First-principles data

[DFT (r2SCAN)] Ga2AlP2As (Imm2), +3% biaxial strain in the (010) plane: lowest optical-branch frequency at the BZ center (negative for an imaginary mode) = 96.91 cm^-1, isotropic average of the lattice thermal conductivity tensor at 300 K = 32.01 W/(m K), mean κ_lat of the monoisotopic crystal at T = 300 K = 32.66 W/(m K)
[hybrid DFT (HSE06)] cubic Co4Al3Ti (Im-3m, no. 229): formation enthalpy = -0.4 eV/atom
[PBEsol+DMFT] tetragonal Au2RhLu (P4/mmm, no. 123): max. long-lived d moment (PM state) = 0.005 μB, largest unscreened (instantaneous) d-shell local moment = 1.140 μB, quasi-particle mass in units of the bare band mass = 1.015
[PET-MAD-S 1.6+D3(BJ) (machine-learned potential)] rhombohedral RhF3 (R-3c, no. 167): cell volume per atom = 12 Å³ per atom; vs experimental value: volume 11.64 Å³/atom (diffraction)
[hybrid DFT (HSE06)] Rb3GaP2O8 (C2/m): computed VBM–CBM gap = 6.2 eV
[DFT (r2SCAN)] SrO2 (Cmcm): maximum distance from O to its first-shell neighbors = 1.496 Å
[DFT (LDA)] tetragonal AlZn2Mo (P4/mmm, no. 123): cell volume per atom = 14 Å³ per atom
[r2SCAN+D4] monoclinic AsSBr (P21/m, no. 11): hole effective mass (harmonic mean over directions) = 1.162 m₀
[r2SCAN+D3(BJ)] InGeTe3 (R-3): formation enthalpy = -0.3 eV/atom
[DFT-PBEsol] trigonal Zn6S3Se2Te (P3m1, no. 156), biaxial ε_∥ = +1.5%, (0001) plane (remark: without LO-TO splitting): maximum zone-center phonon frequency (no LO-TO splitting) = 323 cm^-1
[DFT (r2SCAN)] trigonal Hg2CdMgS4 (P3m1, no. 156): formation enthalpy = -0.7 eV/atom
[DFT (LDA)] orthorhombic Zn4SnSe5 (Imm2, no. 44), +1% (001) biaxial strain, out-of-plane dimension fixed: computed E_g^dir = 1.222 eV
[r2SCAN+rVV10] tetragonal NiAlP (I4/mmm, no. 139): formation enthalpy = -0.4 eV/atom
[DFT (LDA)] orthorhombic AgLuSrSe3 (Cmcm, no. 63) (remark: doubtful: it includes the strain energy of another functional's geometry): formation enthalpy = -1.5 eV/atom
[DFT (r2SCAN)] monoclinic LaAcK2Te4 (P2/m, no. 10) (remark: without LO-TO splitting): maximum zone-center phonon frequency (no LO-TO splitting) = 139 cm^-1
[DFT-PBEsol] monoclinic Ga4Ba2SeS3Te4 (Pm, no. 6) (remark: doubtful): static dielectric constant = 12